| compound | space group | system | method | remark | result | measured |
|---|---|---|---|---|---|---|
| orthorhombic CaCl2 | Pnnm | - | r2SCAN | - | unit cell dimension a 6.240 Å; unit cell dimension b 6.493 Å; cell length c 4.157 Å; crystallographic density Dx 2.188 g/cm³; nearest-neighbor distance averaged over all atoms 2.745 Å; minimum distance between any two atoms 2.745 Å | a = 6.261, b = 6.429, c = 4.167 Å (298 K, X-ray powder diffraction, on the paper's own axes), density = 2.15 g/cm³ (hydrophilite) |
| hexagonal ordered Hf0.5Zr0.5N | P-6m2 | (11-20) facet, 6.3 Å film | optB88-vdW | - | density of electronic states g(E) within roughly 0.2 eV on either side of the Fermi level 0.510 states/eV per atom | - |
| rhombohedral In2CS | R3m | - | MACE-MPA-0 (machine-learned potential) | - | c44 7.01 GPa | - |
| orthorhombic TaWMo2P4 | Pmm2 | point defect B_{P} (next to 2 Mo and 4 Ta), 12.5% B | PBEsol | - | density of electronic states g(E) within roughly 0.4 eV on either side of the Fermi level 0.361 states/eV per atom | - |
| In3Al3Sb4As2 | Cm | - | MACE-MPA-0+D3(BJ) (machine-learned potential) | - | S-wave velocity of the polycrystalline material 2.068 km/s; Debye temperature from elastic constants 223.5 K | - |
| LiSiNO | Pca21 | (100) surface, 10.4 Å film | PET-OMat-S+D3(BJ) (machine-learned potential) | - | surface energy σ 1.97 J/m2 | - |
| Li2PNO2 | Cmc21 | neutral N interstitial, 48-atom cell | r2SCAN+D3(BJ)-ATM | - | total spin magnetic moment of the cell 1 μ_B; maximum local spin moment 0.210 μ_B | - |
| half-Heusler LiZnN | - | (110) facet, 8.6 Å film | PBE+D3(BJ) | - | ionisation energy 3.84 eV | - |
| monoclinic ordered Sn0.2Si0.8C | Cm | point defect N_{C} (site 5 of 5), 1 in 15 | LDA | - | unit cell dimension a 10.44 Å; unit cell dimension b 3.143 Å; cell length c 7.727 Å; average nearest-neighbor distance at the 3-coordinate dopant site 1.886 Å; relative variation of the volume per atom -0.634 % | - |
| Mo4Se5S3 | Cm | W substituting for Mo (site 2 of 4), 1 in 8 | HSE06@PBE | - | calculated largest energy gap near the Fermi level 1.372 eV; calculated ε(lowest unoccupied) − ε(highest occupied) 1.372 eV | - |
| Sb4Se3Te3 | P2/m | sheet, 1 layer | LDA | - | CBM depth below vacuum 4.79 eV | - |
| rhombohedral ordered Ge0.75Si0.25 | R3m | (11-20) facet, 9.8 Å film, hydrogen-capped | HSE06@PBE | - | calculated smallest direct gap 1.605 eV | - |
| tetragonal LiBeAs | P4/nmm | point defect V_{As}⁰, 48-atom cell | LDA | doubtful | total spin magnetic moment of the cell 0.002 μ_B; maximum local spin moment 0.000 μ_B | - |
| hexagonal ordered Ta0.5Nb0.5C | P-6m2 | (11-20) facet, 7.6 Å film | PW91 | - | density of electronic states g(E) within roughly 0.2 eV on either side of the Fermi level 0.409 states/eV per atom | - |
| tetragonal RuIr | P4/mmm | (110) facet, 7.7 Å film | WC | - | calculated Eg 0.00 eV | - |
| B1 MgO | - | point defect V_{Mg}⁰, 54-atom cell, Mg-rich | PBE | - | defect formation enthalpy ΔHf 8.11 eV | - |
| IrO2 | P42/mnm | F substituting for O, 1 in 16 | revPBE | - | density of electronic states g(E) within roughly 0.4 eV on either side of the Fermi level 0.488 states/eV per atom | - |
| kesterite Cu2ZnSnS4 | - | point defect In_{Sn}, 1 in 4 | PBE | - | calculated largest energy gap near the Fermi level 0.274 eV; calculated ε(lowest unoccupied) − ε(highest occupied) 0.000 eV | - |
| monoclinic LiPO2H2 | C2/m | 2D sheet, 1 layer | HSE06@PBE | - | calculated smallest direct gap 6.811 eV | - |
| ordered GaSe0.5S0.5 | - | point defect V_{S}⁰ in a sheet, 36-atom cell | PBE | doubtful | ionisation energy 5.65 eV | - |
| cubic HgMnO3 | Pm-3m | point defect Hg_{Mn}⁰, 40-atom cell | PBE+U | doubtful | density of electronic states g(E) within roughly 0.4 eV on either side of the Fermi level 0.445 states/eV per atom; spin polarization around the Fermi energy 32.10 % | - |
| orthorhombic W2Mo | Fmmm | (001) facet, 6.7 Å film | r2SCAN | - | density of electronic states g(E) within roughly 0.2 eV on either side of the Fermi level 0.793 states/eV per atom | - |
| RhAsI | P3m1 | sheet, 3 layers | PBE+D3(BJ) | - | nearest-neighbor distance averaged over all atoms 2.549 Å; thickness between the outermost atoms 13.54 Å; mean interlayer distance 5.359 Å | - |
| rhombohedral ordered AlP0.5As0.5 | R3m | (11-20) facet, 17.8 Å film | LDA | - | ionisation energy 5.51 eV | - |